Co4Ni3 in R-3m
functional: DFT (r2SCAN)
mean atomic volume: 10.6 Å³/atom

rhombohedral indium niobium oxide InNbO3 in R-3
functional: hybrid DFT (HSE06)
mean atomic volume: 19.0 Å³/atom

Mg3Ta4O12F2 in R-3m
functional: DFT (r2SCAN)
mean atomic volume: 12.7 Å³/atom

monoclinic indium selenide In5Se in C2/m
functional: r2SCAN+rVV10
mean atomic volume: 26.8 Å³/atom

orthorhombic uranium cobalt silicide U3Co2Si7 in Cmmm
functional: DFT (r2SCAN)
mean atomic volume: 16.4 Å³/atom

chalcopyrite AgGaTe2
functional: DFT (r2SCAN)
mean atomic volume: 30.7 Å³/atom
experimental value: volume 29.51 Å³/atom (diffraction)

tetragonal silver zinc indium telluride AgZn2InTe4 in I-42m
functional: hybrid DFT (HSE06)
mean atomic volume: 31.5 Å³/atom

tetragonal Pt6AlSn intermetallic in P4/mmm
functional: DFT (r2SCAN)
mean atomic volume: 15.5 Å³/atom

cubic HfNiBi intermetallic in F-43m
functional: DFT (r2SCAN)
mean atomic volume: 20.0 Å³/atom

Sc5Hf5Ge6 in Amm2
functional: DFT (r2SCAN)
mean atomic volume: 19.2 Å³/atom

orthorhombic Ca3Pd2Al9 intermetallic in Immm
functional: r2SCAN+rVV10
mean atomic volume: 19.1 Å³/atom

monoclinic Bi7MoSb24S48 in Cm
functional: r2SCAN+rVV10
mean atomic volume: 24.8 Å³/atom